C12H8O3 (P-1): calculated and measured properties

Volume
- calculated, r2SCAN+rVV10: 9.24 Å³/atom
- lab: 9.65 Å³/atom (120 K, diffraction)